Simulation summary

* tantalum nitride (P6̄2m, No. 189): r²SCAN density of states within about 0.2 eV of the Fermi level 0.086 states/eV per atom, Drude plasma energy (mean over directions) 3.248 eV, Drude plasma energy (in the basal plane) 3.260 eV, Drude plasma energy (along c) 3.224 eV, resistivity times mean free path, ρλ (mean over directions) 36.11 10⁻¹⁶ Ω m², resistivity times mean free path, ρλ (in the basal plane) 34.75 10⁻¹⁶ Ω m²
* Hf₂TiS₂Se₄ (P3m1, No. 156): PBEsol density of states within about 0.2 eV of the Fermi level 0.138 states/eV per atom
* CsGaPH (P3m1, No. 156): PBEsol lowest optical phonon at the zone centre (negative if imaginary) 72.49 cm⁻¹, mean electronic relative permittivity 7.283, long-wavelength refractive index (mean over directions) 2.699
* TaVFe₄Ga₂ (I4/mmm, No. 139): LDA (remark: doubtful: it includes the strain energy of another functional's geometry) energy of formation -0.34 eV per atom
* Ba₄ZnO₅ (I4, No. 79): PBEsol volume 18.7 Å³ per atom
* SrMgAg₂In₂ (P3̄m1, No. 164): PBEsol resistivity times mean free path, ρλ (along c) 27.38 10⁻¹⁶ Ω m²
* ordered MoPtSe₃.₅Te₀.₅ (P3m1, No. 156): LDA density of states within about 0.4 eV of the Fermi level 0.548 states/eV per atom
* ScTa2Al4 (I4/mmm): rev-vdW-DF2 density of states within about 0.2 eV of the Fermi level 0.420 states/eV per atom
* Ti3W2Ru (P4/mmm): TPSS density of states within about 0.2 eV of the Fermi level 1.094 states/eV per atom
* FePt₂Ni (P4/mmm, No. 123), uniaxial strain ∥ [001]: -0.75%: r²SCAN (remark: without LO-TO splitting) top optical phonon 232 cm⁻¹
* CaCd₂Zn₂S₅ (R3m, No. 160): r²SCAN lowest optical phonon at the zone centre (negative if imaginary) 13.65 cm⁻¹
* Cs₂AgRhCl₆ (P3̄m1, No. 164), under biaxial strain of +2% in the (101̄0) plane, other dimensions fixed: mTASK computed smallest direct gap 2.070 eV
* SrPdPt2O6 (Cmmm), +1.5% biaxial strain in the (100) plane: SevenNet-0 (machine-learned potential) energy relative to the unstrained cell 4.488 meV/atom, mean in-plane stress, positive in tension 3.728 GPa
* zirconium disulfide (R3̄m, No. 166): optB88-vdW volume 23.1 Å³ per atom
* RbKAuAs (Ama2), at 3 GPa: r²SCAN (remark: without LO-TO splitting) top optical phonon 226 cm⁻¹
* BiAsOS2 (Ima2): vdW-DF3-opt1 mean electron mass 0.35 electron masses
* Sn₄AsI₅ (C2/m, No. 12): PBEsol energy of formation -0.53 eV per atom
* ZrPt₂Ga (P6₃/mmc, No. 194): r2SCAN+SOC computed band gap 0.00 eV
* Cs₃Au₂Br (P4/mmm, No. 123): LAK computed band gap 2.21 eV
* LiMgLaPd₂ (F222, No. 22): optB88-vdW volume 20.6 Å³ per atom
* Mg₂Sc (Fd3̄m, No. 227): SevenNet-l3i5 (machine-learned potential) (remark: without LO-TO splitting) top optical phonon 369 cm⁻¹
* Sr2PtAu (P4/mmm): HISS density of states within about 0.2 eV of the Fermi level 0.385 states/eV per atom, mean Fermi velocity 7.164 10⁵ m/s
* mercury(II) hexafluorosilicate (R3̄, No. 148): r²SCAN computed band gap 3.74 eV
* AgNi4Sn (F-43m): HSE06 computed band gap 0.00 eV
* ordered Sn₀.₅Ge₀.₅As (I4̄2d, No. 122): r²SCAN (remark: doubtful: it relaxed to a cell whose proportions differ from the given one's by over 8%) volume 25.6 Å³ per atom
* ordered In₀.₂₅Al₀.₇₅P₀.₇₅As₀.₂₅ (Pmm2, No. 25), pressure: 4.5 GPa: r²SCAN longest distance from P to its first shell of neighbours 2.493 Å, change in volume -4.876 %
* ordered CdGe₀.₅Si₀.₅Bi₂ (I4̄, No. 82), pressure: 3 GPa: LDA volume 30.6 Å³ per atom
* ordered AlSb₀.₂₅As₀.₇₅ (P2₁, No. 4): PBEsol lowest optical phonon at the zone centre (negative if imaginary) 69.56 cm⁻¹
* 3R-silver aluminate, -1% (0001) biaxial strain: PET-OMat-S+D3(BJ) (machine-learned potential) energy relative to the unstrained cell 2.581 meV/atom, mean in-plane stress, positive in tension -3.832 GPa
* zinc sulfide (P3m1, No. 156): PET-MAD-S 1.6 (machine-learned potential) volume 19.6 Å³ per atom [lab value: ZnS (8-layer polytype, P63mc): volume = 19.71 Å³/atom (diffraction)]
* Mg2Hg2S3Te (Cmmm): r²SCAN elastic Debye temperature 255.9 K
* ordered K₀.₅Na₀.₅Mg₀.₇₅Zn₀.₂₅P (Fmm2, No. 42): r²SCAN energy of formation -0.71 eV per atom